Crystal, Symmetry, System, measured, Method, Remark, Result
EuCdGeSe4, Ama2, -, band gap = 2.25 eV (orthorhombic), HSEsol, -, calculated direct gap Eg^dir 1.64 eV
NbSe3, P21/m, -, volume = 21.30 Å³/atom (diffraction), vdW-DF3-opt2, -, volume per atom 21.5 Å3/atom
praseodymium iron phosphide (PrFe4P12), Im-3, -, a = 7.815 Å (filled skutterudite), revPBE, -, lattice parameter along the a axis 7.856 Å
hübnerite (manganese tungsten oxide), -, cell and ions relaxed in r2SCAN+U, -, G0W0 from r²SCAN+U, -, calculated direct gap Eg^dir 3.52 eV
rock salt rubidium iodide, -, lattice parameters and atomic positions from r2SCAN+rVV10, band gap = 6.1 eV (rocksalt), HISS, -, calculated bandgap energy 5.31 eV
B3 aluminum monophosphide, -, -, bulk modulus = 95 GPa, revPBE+D3, -, bulk modulus 92 GPa
GdSi (gadolinium monosilicide), Pnma, -, "saturation moment per atom = 3.65 μB (single crystal, in a saturating field, 4.2 K, pulsed-field magnetization up to 40 T)", RPBE, in its own antiferromagnetic order, magnetization M 0.00 μB per atom
CeCo3B2, P6/mmm, -, -, HSEsol, -, formation energy -0.31 eV per atom
chalcostibite CuSbS2, Pnma, -, -, PBE+D3, the highest of several in any direction, zone-center LO phonon frequency 347 cm^-1
monoclinic Ga2S3, Cc, -, "Ga2S3 (γ, F-43m): zone-centre LO phonon = 10.8 THz, or 360 cm⁻¹ (298 K, infrared reflectivity)", revPBE+D3, the highest of several in any direction, zone-center LO phonon frequency 423 cm^-1
Na2In2GeSe6, Cc, on the r2SCAN+rVV10 structure, optical gap = 2.47 eV (at an unstated temperature), r²SCAN0, -, calculated bandgap energy 3.28 eV
1T-vanadium(IV) selenide, P-3m1, -, "a = 3.36, c = 6.09 Å (1T)", HSEsol, -, lattice parameter along the a axis 3.385 Å; lattice parameter c 6.239 Å
Ti3O5(OH)2 (protonated trititanate), C2/m, -, -, optB86b-vdW, -, lattice parameter along the a axis 15.936 Å; b-axis lattice constant 3.738 Å; lattice parameter c 9.447 Å; unit cell parameter beta 98.57 deg
Ga2SnGeS6, Fdd2, -, -, B3LYP, -, calculated bandgap energy 2.24 eV
B19 TiPt, Pmma, -, TiPt (Pm-3m): volume = 16.26 Å³/atom (diffraction), PBE+D3, -, volume per atom 15.1 Å3/atom
A15 Ti3Ir, -, -, -, RPBE, -, magnetization M 0.00 μB per atom